At the optB88-vdW level, 1T-stannic sulfide shows a cell volume per atom of 23.6 A^3/atom.
According to r²SCAN, the Hf-Zr-Pt-Ga compound HfZrPt$_{2}$Ga$_{4}$ [Amm2, No. 38] (at 12 GPa) has a cell volume per atom of 15.6 A^3/atom.
At the LDA level, MgAl$_{2}$SnO$_{6}$ (magnesium aluminum tin oxide) [R3, No. 146] (under biaxial strain of +1% in the (0001) plane) shows a cell volume per atom of 9.6 A^3/atom.
According to r²SCAN+rVV10, the Mg-Ir-Al compound Mg$_{2}$IrAl$_{3}$ [P6$_{3}$/mmc, No. 194] has a cell volume per atom of 16.5 A^3/atom.
At the r²SCAN level, LuTaN$_{2}$O [Fmm2, No. 42] shows a cell volume per atom of 12.2 A^3/atom.
According to r²SCAN, InSiP [R3m, No. 160] has a cell volume per atom of 23.7 A^3/atom.
According to LDA, Heusler YAu$_{2}$In has a cell volume per atom of 19.8 A^3/atom. When it is measured, the volume is 20.58 Å³/atom (diffraction).
According to optB88-vdW, TiCuB (titanium copper boride) [Cmcm, No. 63] has a cell volume per atom of 11.0 A^3/atom.